First-principles data

r2SCAN+rVV10 gives orthorhombic ScSr2TaO6 (Pmm2) a calculated direct band gap of 1.895 eV. LDA predicts that rhombohedral B6O (R-3m) has a calculated direct band gap of 1.910 eV. HSE06@PBE gives TaO2F (P4/mmm) (-2.4% uniaxial strain along [001]) a calculated direct band gap of 4.312 eV. Measurements on unstrained TaO2F (Pm-3m) find an optical gap of 4.1 eV (powder, diffuse reflectance). HSE06 predicts that cubic Rb2NiF6 (Fm-3m) has a calculated direct band gap of 4.242 eV. PBE gives trigonal AlSbO4 (P3121) a calculated direct band gap of 2.749 eV. rSCAN gives tetragonal ordered In0.25Sc0.5Al0.25N (I-4m2) a calculated direct band gap of 1.989 eV. PBEsol predicts that TiSi2-type RuAl2 (remark: doubtful: the gap is so narrow that the bands may be crossed or inverted) has a calculated direct band gap of 1.186 eV. PBE predicts that orthorhombic CsGeI2Br (Pmmm) (+0.8% isotropic strain within the (001) plane) has a calculated direct band gap of 1.736 eV. HSE06@PBE predicts that GeSi2 (C2/m) (+3% uniaxial strain along [100], other dimensions held) has a calculated direct band gap of 0.849 eV. PBE0@PBE predicts that HfZrO4 (P-4m2) (+0.8% biaxial strain in the (110) plane) has a calculated direct band gap of 7.063 eV. PBE gives a 2D slab of AgP2BiS6 a calculated direct band gap of 2.032 eV. HSE06@PBE gives trigonal ordered In0.5Ga0.5N (P3m1) (+0.5% isotropic strain within the (10-10) plane) a calculated direct band gap of 1.098 eV. As measured, In0.5Ga0.5N (alloy, wurtzite, P63mc) has a band gap of 1.75 eV (film, 295 K, optical absorption). HSE06@PBE gives Ga3AlO6 (R3) (+1.6% biaxial strain in the (0001) plane) a calculated direct band gap of 4.927 eV. Measurements on Al0.5Ga1.5O3 (alloy, monoclinic beta, C2/m) find a band gap of 5.15 eV (film, XPS energy loss onset). HSE06@PBE gives HfSnO4 (P4/mmm) (at 8 GPa) a calculated direct band gap of 2.744 eV. PBEsol gives LuYAl2O6 (P4/mmm) (at 20 GPa) a calculated direct band gap of 3.603 eV. r2SCAN gives monoclinic TiSi3O8 (C2/m) (lattice fixed to that of GeSi3O8) a calculated direct band gap of 2.285 eV.